At the PBEsol level, L12 CoNi3 (space group Pm-3m) (remark: doubtful) shows a density of states within about 0.2 eV of the Fermi level of 1.510 states/eV per atom and a mean Fermi velocity of 2.096 10⁵ m/s.

According to PBEsol, Ir2Ge3 (space group C2/c) (on the lattice of Co2Ge3) has a density of states within about 0.2 eV of the Fermi level of 0.303 states/eV per atom.

At the r²SCAN level, Hf3Zr5Zn2 (space group Amm2) shows a density of states within about 0.2 eV of the Fermi level of 1.063 states/eV per atom.

According to HSE06, Zr3GaC (space group Cmcm) has a density of states within about 0.2 eV of the Fermi level of 0.475 states/eV per atom.

At the v2-sregTM level, CuAu-type NiPt (applied [001]–[100] shear of +4.5%) shows a density of states within about 0.2 eV of the Fermi level of 1.071 states/eV per atom, a mean Fermi velocity of 3.890 10⁵ m/s, a spin polarisation near the Fermi level of -54.23 % and a largest spin moment on one atom of 0.794 μB. When unstrained Ni0.5Pt0.5 (alloy, Fm-3m) is measured, the ordered moment is 0.28 μB (for Ni, magnetic diffuse neutron scattering).

At the PBEsol level, Fe4CoSi2 (space group R-3m) shows a density of states within about 0.2 eV of the Fermi level of 0.492 states/eV per atom, a spin polarisation near the Fermi level of 5.35 % and a largest spin moment on one atom of 2.243 μB.

According to HSE06, Ta5W2 (space group R-3m) has a density of states within about 0.2 eV of the Fermi level of 0.701 states/eV per atom.

According to HISS, Mn2Fe3Pt2Pd (space group Pmm2) (remark: not the ground state) has a density of states within about 0.2 eV of the Fermi level of 0.267 states/eV per atom, a spin polarisation near the Fermi level of -20.83 % and a largest spin moment on one atom of 4.409 μB.